Computed values

Calculations on monoclinic V$_{5}$F$_{12}$ (space group C2) with r2SCAN+U yield a mean atomic volume of 12.1 Å³ per atom.
With DFT-r2SCAN, we obtain for trigonal W$_{2}$BiCsO$_{8}$ (space group P$\bar{3}$) a mean atomic volume of 22.0 Å³ per atom.
With r2SCAN+U, we obtain for orthorhombic VMgLiF$_{7}$ (space group C222$_{1}$) a mean atomic volume of 11.0 Å³ per atom.
With r2SCAN+U, we obtain for monoclinic NiLa$_{4}$NaO$_{8}$ (space group C2/m) a mean atomic volume of 13.9 Å³ per atom.
Calculations on triclinic As$_{3}$SeS$_{5}$I (space group P$\bar{1}$) with r2SCAN+D4 yield a mean atomic volume of 28.4 Å³ per atom.
Calculations on monoclinic NH$_{4}$HPCl$_{3}$ (space group P2$_{1}$) with r2SCAN+D4 yield a mean atomic volume of 15.6 Å³ per atom.
Calculations on monoclinic CoCsO$_{2}$ (space group Cc) with r2SCAN+U yield a mean atomic volume of 18.1 Å³ per atom.
With DFT-r2SCAN, we obtain for monoclinic TaTiO$_{4}$ (space group P2/c) a mean atomic volume of 11.2 Å³ per atom.
With r2SCAN+U, we obtain for NiAu2GeO4 (space group P2/m) a mean atomic volume of 11.9 Å³ per atom.
Calculations on Cs4KAu5 (space group R-3m) with DFT-PBE yield a mean atomic volume of 48.7 Å³ per atom.
Calculations on hexagonal Zn$_{2}$Rh$_{3}$Sr (space group P6/mmm) with DFT-r2SCAN yield a mean atomic volume of 17.4 Å³ per atom.
Calculations on cubic PtRa (space group Fm$\bar{3}$m) with DFT-r2SCAN yield a mean atomic volume of 35.0 Å³ per atom.
Calculations on Gd2Si2B3 (space group Immm) with DFT-PBE yield a mean atomic volume of 15.4 Å³ per atom.
When AlLiSi2O6 (C2/c) is measured, the volume is 9.71 Å³/atom (54 K, diffraction). With r2SCAN+rVV10, we obtain for orthorhombic AlLiSi$_{2}$O$_{6}$ (space group C222) a mean atomic volume of 12.9 Å³ per atom.
Experimentally, Hg3Tl10Cl16 (I4/m) has a volume of 29.49 Å³/atom (diffraction). With r2SCAN+rVV10, we obtain for tetragonal Hg$_{3}$Tl$_{10}$Cl$_{16}$ (space group I4/m) a mean atomic volume of 28.2 Å³ per atom.
Calculations on hexagonal ZnNa$_{5}$SiP (space group P$\bar{6}$m2) with LAK yield a mean atomic volume of 21.4 Å³ per atom.
Experimentally, MgF2 (P42/mnm) has a volume of 10.88 Å³/atom (diffraction). Calculations on cubic MgF$_{2}$ (space group Im$\bar{3}$m) with DFT-PBE yield a mean atomic volume of 32.5 Å³ per atom.
Calculations on hexagonal WTi$_{2}$N$_{3}$ (space group P$\bar{6}$2m) with DFT-r2SCAN yield a mean atomic volume of 9.8 Å³ per atom.
Calculations on rhombohedral WZnPb$_{2}$O$_{6}$ (space group R$\bar{3}$) with DFT-r2SCAN yield a mean atomic volume of 12.8 Å³ per atom.
Calculations on orthorhombic PtCo$_{7}$ (space group Fmm2) with DFT-r2SCAN yield a mean atomic volume of 11.4 Å³ per atom.
Calculations on tetragonal OsCs$_{2}$Cl$_{4}$F$_{2}$ (space group I4/mmm) with r2SCAN+rVV10 yield a mean atomic volume of 27.2 Å³ per atom.
Calculations on K3Cr4F12 (space group P1) with r2SCAN+U yield a mean atomic volume of 14.3 Å³ per atom.
Calculations on Co$_{2}$CdO$_{4}$ spinel with r2SCAN+U yield a mean atomic volume of 10.4 Å³ per atom.
Calculations on orthorhombic WScB$_{4}$ (space group Cmmm) (treated as non-magnetic) with DFT-r2SCAN yield a mean atomic volume of 9.1 Å³ per atom.